Q: What does r2SCAN meta-GGA give for a dilute solid solution of fluorine in HfNb<sub>2</sub>C<sub>2</sub> [Immm]?
A: The heat of solution of F on C's site is -1.90 eV, the heat of solution of F on C's site at saturation is 3.04 eV and the change of volume by one atom of F on C's site is 0.5 Å³.

Q: What does r2SCAN+U give for the (20-1) Mg<sub>3</sub>Ni<sub>3</sub>MnO<sub>8</sub> surface [C2/m]?
A: The surface energy is 1.16 J/m2.

Task: estimate the r2SCAN meta-GGA result for ZrGe2O6 [P-31m].
Answer: volume 10.5 Å³/atom

Task: estimate the r2SCAN meta-GGA result for interstitial fluorine in Ti<sub>4</sub>N<sub>5</sub> [I4/m] (remark: with one N atom pushed out of its site, with the framework broken).
Answer: binding energy of one added F atom 0.53 eV

Q: What does RPA on RPBE's orbitals, for r2SCAN's lowest face give for PdAl<sub>4</sub>Si [R-3m]?
A: The surface energy by the RPA is 1.14 J/m².

Task: estimate the r2SCAN+rVV10 result for a neutral tellurium vacancy defect in Sb<sub>3</sub>AsTe<sub>6</sub> [P2<sub>1</sub>/m] (in the tellurium-rich limit).
Answer: formation energy 1.11 eV

Experimentally, Bi2(SeO3)2(SeO4) (C2/c) has a volume of 14.59 Å³/atom (173 K, diffraction).
Task: estimate the HSEsol result for Bi<sub>2</sub>(SeO<sub>3</sub>)<sub>2</sub>(SeO<sub>4</sub>) [C2/c].
Answer: volume 14.7 Å³/atom

Task: estimate the r2SCAN+rVV10 result for Tl<sub>2</sub>Cu<sub>2</sub>SnTe<sub>4</sub> [Fmm2].
Answer: bulk modulus 33 GPa